[GLLB-SC] tin oxide (SnO), ultrathin sheet (remark: doubtful): mean electron mass = 0.59 electron masses
[MACE-MPA-0 (machine-learned potential)] cubic barium titanium tin oxide (BaTi₂SnO₆) in Fm3̄m: lowest optical phonon at the zone centre (negative if imaginary) = -194.3 cm⁻¹
[DFT-PBE] cubic PtMg₂ intermetallic in Fm3̄m: lowest optical phonon at the zone centre (negative if imaginary) = 192.9 cm⁻¹
[SevenNet-0 (machine-learned potential)] LiCaAlF₆ (LiCAF): volume = 12.1 Å³ per atom [expt.: volume = 11.63 Å³/atom (diffraction)]
[LAK] monoclinic Ru₂IrNi intermetallic in P2/m: density of states within about 0.2 eV of the Fermi level = 1.226 states/eV per atom, mean Fermi velocity = 3.922 10⁵ m/s
[DFT (LDA)] tetragonal strontium manganese rhenium antimonide (Sr₂MnReSb₄) in I4̄m2, with the lattice vectors of Sr₂MnReBi₄: net moment = 0.34 μB per atom
[RPBE] AgAuSc2O4 in P-6m2, on the lattice of AgAuIn2O4: theoretical band gap = 1.49 eV
[DFT-PBE] orthorhombic cobalt nickel silicide (Co₂NiSi₆) in Cmcm: volume = 12.9 Å³ per atom
[DFT-PBEsol] AlYO3 in P3m1: elastic constant C13 = 64.74 GPa, elastic constant C33 = 77.64 GPa, elastic constant C44 = 56.11 GPa, Poisson's ratio (Hill average) = 0.348, longitudinal speed of sound in a polycrystal = 5.654 km/s, transverse speed of sound in a polycrystal = 2.729 km/s [expt.: AlYO3 (perovskite structure, Pnma): longitudinal speed of sound = 8.12 km/s (polycrystal), transverse speed of sound = 4.57 km/s (polycrystal)]
[DFT (LDA)] hcp Cd in P6₃/mmc (remark: without LO-TO splitting): top optical phonon = 112 cm⁻¹
[DFT (r2SCAN)] orthorhombic vanadium molybdenum niobium oxide (VMo₂NbO₈) in Pmmm, at a pressure of 3 GPa (remark: doubtful): volume = 10.8 Å³ per atom
[r2SCAN+rVV10] trigonal hafnium zirconium molybdenum nitride (Hf₂ZrMoN₄) in P3m1, +1% biaxial strain parallel to (0001): density of states within about 0.2 eV of the Fermi level = 0.348 states/eV per atom
[HSE06@PBE] H3AlO3 in P212121: theoretical band gap = 7.51 eV
[SevenNet-0 (machine-learned potential)] rhombohedral lithium silver fluoride (LiAgF₂) in R3̄m: shear modulus (Hill average) = 10.39 GPa, Young's modulus (Hill average) = 29.01 GPa, elastic constant C11 = 63.39 GPa, elastic constant C12 = 22.48 GPa, elastic constant C13 = 26.68 GPa, elastic constant C33 = 183.8 GPa
[DFT-PBEsol] ScIn2GaO6 in R3: theoretical smallest direct gap = 2.589 eV
[DFT (r2SCAN)] AuO2 in Cmcm: density of states within about 0.2 eV of the Fermi level = 0.745 states/eV per atom